Compound, Space group, Case, Theory, Remark, Computed band gap [eV], measured
Sc2SeSF2, "Pmm2, #25", "(3,3) superlattice", DFT (PBEsol), -, 0.32, -
YNi2B2C, I4/mmm, -, hybrid DFT (HSE06), -, 0.00, "band gap 0 eV (a metal, no gap)"
Ti4CO2N, P4/mmm, 1 + 1 superlattice, LAK, -, 0.00, -
TiCu4GeSe6, "Cm, #8", -, DFT (r2SCAN), doubtful: the gap is so narrow that the bands may be crossed or inverted, 0.08, -
CuIrZr4, "P4/mmm, #123", -, hybrid DFT (HSE06), -, 0.00, -
VNbSe4, "R3m, #160", "(1,1) superlattice", optB88-vdW, -, 0.00, -
InSc3Se3S3, "R3, #146", "(2,2) superlattice", DFT (PBEsol), -, 0.91, -
PtNiFe2V, "P2/c, #13", "(2,2) superlattice", vdW-DF2, doubtful, 0.00, -
Si2Ge2N4SO, "Cm, #8", "(2,2) superlattice", DFT-LDA, -, 3.34, -
CoSe, -, "sheet, two layers, turned 180°, Se over Co", DFT (r2SCAN), -, 0.00, -
SnGeSeTe, R3m, -, hybrid DFT (HSE06), -, 0.64, -
Rh2HfAsP, "P3m1, #156", "(3,3) superlattice", DFT (PBEsol), -, 0.00, -
ordered Mo0.5W0.5O3, "P3, #143", "(2,2) superlattice", hybrid DFT (HSE06), -, 3.51, -
Cr2WReTa4, "Pmm2, #25", -, HISS+SOC, -, 0.00, -
BiMg2Ba2SbH2, "P4mm, #99", "(1,1) superlattice", GLLB-SC, -, 1.87, -
Hf2Pd2Ni2ZnGa, P-4m2, 1 + 1 superlattice, WC, -, 0.00, -
potassium ytterbium diselenide (KYbSe2), "P63/mmc, #194", -, DFT (PBEsol), 4f levels left out, 1.85, -
Mg2BeSSe2, "Imm2, #44", -, CAM-B3LYP, -, 6.75, -
Ti2SeS, P-6m2, 1 + 1 superlattice, HSE12s, -, 0.00, -
Cs2BaSrSb2, Pccm, 1 + 1 superlattice, DD-r2SCANH, -, 2.04, -
Cu2HgSbS4, "I-42m, #121", -, hybrid DFT (HSE06), -, 0.00, -
rock-salt magnesium telluride, -, -, DFT (PBEsol), -, 0.44, MgTe (phase not stated): band gap 3.6 eV
Ni3CoS4, "P-43m, #215", -, hybrid DFT (HSE06), doubtful, 0.00, -
Al3CuRh4, "Pmmm, #47", -, mTASK, -, 0.00, -
PtMn2Ni2, P4/m, 1 + 1 superlattice, PBEsol+SOC, -, 0.00, -
ordered Fe2Rb0.5K0.5Se2, "P4/nmm, #129", "(2,2) superlattice", hybrid DFT (HSE06), -, 0.00, -
ZrTiAl6, I4mm, 1 + 1 superlattice, DFT (r2SCAN), -, 0.00, -
Gd2B3C2, Cmmm, -, HISS, -, 0.00, -
PtLaGe2, "Cmcm, #63", -, hybrid DFT (HSE06), -, 0.00, -
CdHgOTe, P-4, 2 + 2 superlattice, DFT (r2SCAN), -, 0.00, -
USbAsO6, "Cm, #8", "(1,1) superlattice", HSE06+D3(BJ), -, 2.94, -
L12 TiPt3, Pm-3m, -, OFR2, -, 0.00, -